Simulation summary

Task: estimate the DFT (PBEsol) result for Hf₂NbO₈V (space group Pmm2, no. 25).
Answer: density of states within about 0.4 eV of the Fermi level 0.248 states/eV per atom, spin polarisation near the Fermi level 69.77 % and largest spin moment on one atom 1.658 μB

Q: What does r2SCAN meta-GGA give for MgIn2HfO6 (space group P-3m1) (+0.75% uniaxial strain along [11-20])?
A: The electron effective mass is 0.33 m_e.

Task: estimate the DFT (PBEsol) result for ordered In₀.₂₅Ga₀.₇₅Sb (space group P-4m2, no. 115).
Answer: lowest optical phonon at the zone centre (negative if imaginary) 37.95 cm⁻¹

Q: What does PET-OMat-S (machine-learned potential) give for Ge₂S₅Sb₂ (space group Cm, no. 8)?
A: The formation energy is -0.21 eV/atom.

Q: What does r2SCAN meta-GGA give for Al₂Cs₂O₉V₂ (space group P-1, no. 2)?
A: The magnetic moment is 0.00 μB/atom.

Q: What does DFT (PBE) give for rutile GeO2 (space group P42/mnm)?
A: The energy relative to the P3121 structure is 2.25 meV/atom.

Task: estimate the optB88-vdW result for ordered InSe₀.₅S₀.₅ (space group R3m, no. 160) (-0.75% isotropic strain within the (0001) plane).
Answer: energy relative to the unstrained cell 0.758 meV/atom and mean in-plane stress, positive in tension -0.569 GPa

Q: What does GFN1-xTB (tight binding) give for SSeW (space group P-3m1, no. 164) (sheared by +4.5% between the [1-100] and [11-20] axes)?
A: The theoretical band gap is 1.44 eV.
Experimentally, SSeW (P3m1) has an optical gap of 1.89 eV (film, 1 layer, 4 K, reflectance contrast and photoluminescence).

Q: What does DFT (PBE) give for a sheet of Te₂W?
A: The mean in-plane Young's modulus of the sheet is 86.11 N/m.

Q: What does HSEsol give for a sheet of Se₂V (remark: doubtful: this k-mesh is coarse for a metal)?
A: The work function is 4.93 eV.

Q: What does HSE06@PBE give for cubic LaAlO3 (space group Pm-3m) (+2.25% shear strain between [001] and [110])?
A: The theoretical smallest direct gap is 5.217 eV.
In the lab, unstrained LaAlO3 (perovskite, R-3c) shows a band gap of 5.6 eV.

Task: estimate the MACE-MPA-0 (machine-learned potential) result for AuC₂CsN₂ (space group R-3, no. 148).
Answer: elastic constant C11 12.15 GPa, elastic constant C12 11.95 GPa, elastic constant C13 13.88 GPa, elastic constant C33 22.37 GPa and elastic constant C44 5.24 GPa

Task: estimate the rigid-ion Morse (force field) result for ordered Si₀.₅Ge₀.₅O₂ (space group Cmmm, no. 65) (-2.25% isotropic strain within the (001) plane).
Answer: energy relative to the unstrained cell 14.55 meV/atom and mean in-plane stress, positive in tension -12.23 GPa

Task: estimate the optB88-vdW result for WMoS3Se (space group P3m1) (+2% biaxial strain in the (0001) plane).
Answer: hole mass (harmonic mean over directions) 0.700 m_e, energy relative to the unstrained cell 12.11 meV/atom and mean in-plane stress, positive in tension 4.947 GPa

Task: estimate the PBE+D3(BJ) result for 3C-CSi (space group F-43m, no. 216) (-1% isotropic strain within the (001) plane).
Answer: theoretical smallest direct gap 4.537 eV
In experiments on unstrained CSi (cubic, F-43m), the smallest direct gap is 6.0 eV (300 K).

Q: What does DFT (PBE) give for BrF₅Li₆ (space group P2/m, no. 10) (4 GPa)?
A: The volume is 10.3 Å³/atom.

Q: What does WC give for NbTaV (space group Imma, no. 74) (-2.25% isotropic strain within the (001) plane)?
A: The theoretical band gap is 0.00 eV.

Task: estimate the DFT (PBE) result for AgAlSSe (space group Cc) (-1.5% biaxial strain in the (010) plane).
Answer: longest distance from Ag to its first shell of neighbours 2.719 Å and strain normal to the (010) plane 1.442 %

Q: What does vdW-DF2 give for antifluorite GeMg₂?
A: The theoretical band gap is 0.35 eV.
In experiments on GeMg2 (Fm-3m), the band gap is 0.54 eV (antifluorite, 298 K).

Task: estimate the PBE+D3(BJ) result for Sb₂Sc₂Se₃Te₃ (space group R3m, no. 160).
Answer: formation energy -0.84 eV/atom

Task: estimate the PBE+U result for Na2CrO2F (space group P-3m1).
Answer: volume 11.2 Å³/atom

Q: What does DFT (PBE) give for KMgNbO₆W (space group F-43m, no. 216)?
A: The volume is 12.6 Å³/atom.

Task: estimate the DFT-LDA result for B₂NP (space group R3m, no. 160) ((0001) biaxial strain, ε_∥ = +2%, ε_⊥ = 0).
Answer: theoretical smallest direct gap 1.424 eV

Task: estimate the r2SCAN meta-GGA result for a sheet of SnBi2Te4 (remark: doubtful: it includes the strain energy of another functional's geometry).
Answer: formation energy -0.25 eV/atom

Q: What does GFN1-xTB (tight binding) give for GeN₄Si₂ (space group P2₁/m, no. 11) (-1% isotropic strain within the (010) plane)?
A: The hole mass (harmonic mean over directions) is 2.027 m_e, the energy relative to the unstrained cell is 2.646 meV/atom and the mean in-plane stress, positive in tension is -3.626 GPa.

Task: estimate the DFT (PBE) result for CoMgO₂ (space group Pmn2₁, no. 31) (remark: not the ground state).
Answer: magnetic moment 0.75 μB/atom

Task: estimate the HSE06@PBE result for orthorhombic Ba₂In₂O₅ (uniaxially strained by -2.25% along [100]).
Answer: theoretical band gap 2.35 eV
Experimentally, Ba2In2O5 (Ima2) has an optical gap of 2.94 eV (at an unstated temperature, by diffuse reflectance spectroscopy, on a polycrystal).

Task: estimate the DFT (PBE) result for ordered In₀.₆₂₅Al₀.₃₇₅N (space group P3m1, no. 156).
Answer: theoretical smallest direct gap 0.342 eV

Task: estimate the PBE+SOC result for a sheet of HfSe₂ (biaxial strain ε_∥ = +4%).
Answer: ionization potential 5.61 eV

Task: estimate the DFT (PBE) result for Mo₂N₅Si₂V (space group R3m, no. 160).
Answer: theoretical band gap 0.00 eV

Q: What does DFT (PBE) give for L12 GaNi₃?
A: The density of states within about 0.2 eV of the Fermi level is 0.911 states/eV per atom, the mean Fermi velocity is 2.362 10⁵ m/s, the spin polarisation near the Fermi level is -48.79 %, the largest spin moment on one atom is 0.278 μB, the Drude plasma energy (mean over directions) is 4.226 eV and the resistivity times mean free path, ρλ (mean over directions) is 9.914 10⁻¹⁶ Ω m².

Task: estimate the PET-OMat-S (machine-learned potential) result for Ca₂O₆SbTa (space group I4/m, no. 87) (6 GPa).
Answer: volume 13.4 Å³/atom